r²SCAN+U+rVV10 run on MnRb2I6 [Fm-3m] finished: volume per atom = 39 Å3/atom
DFT (r2SCAN) run on Al3Fe8Hf [P3m1] finished: volume per atom = 13 Å3/atom
DFT (r2SCAN) run on Au2LaSb [Pmmn] finished: volume per atom = 24 Å3/atom
r²SCAN+rVV10 run on Cs2PuCl6 (dicesium hexachloroplutonate) [P-3m1] finished: volume per atom = 31 Å3/atom [experiment: volume = 32.26 Å³/atom (diffraction)]
DFT (r2SCAN) run on CeGdS2 [R-3m] finished: volume per atom = 23 Å3/atom
DFT (r2SCAN) run on InZn3Sc2 [Fmmm] finished: volume per atom = 18 Å3/atom
DFT (r2SCAN) run on GaZnIrCa [C2/m] finished: volume per atom = 19 Å3/atom
DFT (r2SCAN) run on Na2Ag2CdCl6 [C2/m] finished: volume per atom = 23 Å3/atom
DFT (r2SCAN) run on ZrEuRbF7 [Cmcm] finished: volume per atom = 18 Å3/atom
DFT (r2SCAN) run on Ca8H2As4O [I4/mmm] finished: volume per atom = 21 Å3/atom
DFT (r2SCAN) run on IrZrGe [Pnma] finished: volume per atom = 17 Å3/atom
r²SCAN+rVV10 run on C5H11CoNO7S [P21] finished: volume per atom = 9 Å3/atom [experiment: volume = 9.44 Å³/atom (293 K, diffraction)]
DFT (r2SCAN) run on Co2YCaSi4 [Amm2] finished: volume per atom = 16 Å3/atom
DFT (r2SCAN) run on AlPd12Y3 [P4/mmm] finished: volume per atom = 17 Å3/atom
DFT (r2SCAN) run on YCu4Si3 [P4/mmm] finished: volume per atom = 15 Å3/atom
DFT (r2SCAN) run on TlAlF4 [P4/mmm] finished: volume per atom = 14 Å3/atom [experiment: volume = 14.23 Å³/atom (diffraction)]